PBEsol run on CoRuMg₂Sb₂ [C2/c] finished: cell length a = 8.470 Å, b-axis length = 12.37 Å, lattice constant c = 5.937 Å
vdW-DF3-opt2 run on Cu₅Pt₅Ba₂ [Pmmm] finished: electronic density of states near the Fermi level (within about 0.4 eV) = 0.409 states/eV per atom
vdW-DF3-opt1 run on La2AgSi, (010) film, about 9 Å thick (on the ordered crystal's own axes) finished: electronic density of states near the Fermi level (within about 0.2 eV) = 0.965 states/eV per atom
r²SCAN+rVV10 run on Ga₃Fe [P4₂/mnm], Au at the Ga position (AuGa) (2-fold site), dopant: Au, 8.33% (remark: doubtful) finished: total spin magnetic moment of the cell = 2.009 μB, largest on-site spin moment = 1.698 μB
vdW-DF3-opt1 run on La2Au2Al [P4/mbm], (101) surface, 10.8 Å film (remark: doubtful: it includes the strain energy of another functional's geometry) finished: γ_surf = 1.15 J m⁻²
BEEF-vdW run on Al₂Ni₄TiSc [P4/mmm] finished: electronic density of states near the Fermi level (within about 0.4 eV) = 0.686 states/eV per atom
HSE06 run on Heusler GaCo₂Fe (110), 4.0 Å thick finished: theoretical band gap = 0.00 eV; vs lab value: bulk GaCo2Fe (Fm-3m): band gap = 0 eV (metallic, no gap)
LDA run on Ru₅Mo [P6̄m2], Ni at the Ru position (NiRu) (site 4 of 6), dopant: Ni, 10% finished: electronic density of states near the Fermi level (within about 0.4 eV) = 0.923 states/eV per atom
HSE06 run on SnAg₃La₄ [I4/mmm] finished: electronic density of states near the Fermi level (within about 0.2 eV) = 0.833 states/eV per atom
MACE-MPA-0 (machine-learned potential) run on Hf5Pd3 [P4/mmm] finished: B_0 = 144 GPa
PBEsol run on MoYN₃ [P2₁/m] finished: formation energy per atom = -1.04 eV/atom
HSE06 run on GaPt₂La (101̄0) [P6₃/mmc], 15.2 Å thick (remark: doubtful: it includes the strain energy of another functional's geometry) finished: γ_surf = 1.60 J m⁻²
PBEsol run on GaZr₂Hf₂Si [C2] finished: polycrystalline P-wave velocity = 5.048 km s⁻¹, polycrystalline transverse sound velocity = 2.934 km s⁻¹, elastic-constant Debye temperature T_D = 363.3 K
PBEsol run on AgNa₂PO₄ [I4̄2m], neutral vacancy on the P sublattice (VP), 32-atom supercell finished: total spin magnetic moment of the cell = 1 μB, largest on-site spin moment = 0.177 μB
r²SCAN+SOC run on CuAu₃Mg₄ [R3̄m], Pt at the Au position (PtAu) (14-fold site), site fraction 1/12 (remark: doubtful: it includes the strain energy of another functional's geometry) finished: substitution energy E_sub = -0.53 eV
OFR2 run on Ru₅IrTa₂Si₄ [I4/mmm] finished: mean atomic volume = 13.5 Å3/atom